Simulation summary

indium antimonide, -1% uniaxial strain along [110]; DFT-PBE; density: 5.402 g/cm³; mean distance to the nearest neighbour: 2.866 Å; shortest distance from Sb to its first shell of neighbours: 2.866 Å; longest distance from Sb to its first shell of neighbours: 2.872 Å; mean transverse strain: 0.277 %; vs measured: unstrained InSb (F-43m): density 5.78 g/cm³ (300 K)
MgCo7O8 in P3m1, +0.75% uniaxial strain along [0001]; rigid-ion Morse (force field) (remark: not the ground state); volume: 12 Å³/atom
La₂RuAlO₆ in I4/m, #87; DFT-PBE; net moment: 0.1 μB/atom
La₄Y₂O₉ in C2/m, #12, -2.25% biaxial strain in the (001) plane, other dimensions held; PET-OMat-S (machine-learned potential); energy relative to the unstrained cell: 15.03 meV/atom; mean in-plane stress, positive in tension: -7.202 GPa
Cd₃Br₄Cl₂ in P1̄, #2, -3.6% biaxial strain in the (100) plane, other dimensions held; DFT-r2SCAN; mean electron mass: 0.29 m_e
ruthenium tetroxide in C2/c, #15; HSE06@PBE; theoretical band gap: 3.7 eV
Ga₄AsPSb₂ in P4̄m2, #115, +2.25% shear strain between [110] and [001]; MACE-MPA-0+D3(BJ) (machine-learned potential); energy relative to the unstrained cell: 1.784 meV/atom; shear stress: 1.020 GPa
SnZnO₂ in Cm, #8; DFT-r2SCAN; theoretical smallest direct gap: 2.357 eV
Cd₃BeS₃Se in R3m, #160, +3% shear strain between [1-100] and [11-20]; DFT-PBEsol; energy relative to the unstrained cell: 1.655 meV/atom; shear stress: 0.786 GPa
Sc₃AlO₆ in R3, #146; DFT-PBEsol (remark: without LO-TO splitting); top optical phonon: 660 cm-1
WZ aluminum arsenide, +2% biaxial strain in the (0001) plane; HSE06@PBE; theoretical smallest direct gap: 1.980 eV; vs measured: unstrained AlAs (zincblende, F-43m): smallest direct gap 2.95 eV (300 K)
NaNbO3 in Pm-3m; BLYP; volume: 13 Å³/atom; vs measured: volume 12.24 Å³/atom (diffraction)
CaAl₂SnO₆ in R32, #155, at 5 GPa; DFT-r2SCAN (remark: doubtful); hole mass (harmonic mean over directions): 1.889 m_e
VNbO4 in Cmmm; revPBE; density of states at the Fermi level: 0.509 states/eV per atom; spin polarisation near the Fermi level: 82.04 %; largest spin moment on one atom: 1.374 μB
Au3Sn in Pm-3m; DFT-r2SCAN; theoretical band gap: 0.0 eV
MnCo2 in P-3m1, at 5 GPa; PET-OMAD-S (machine-learned potential); volume: 10 Å³/atom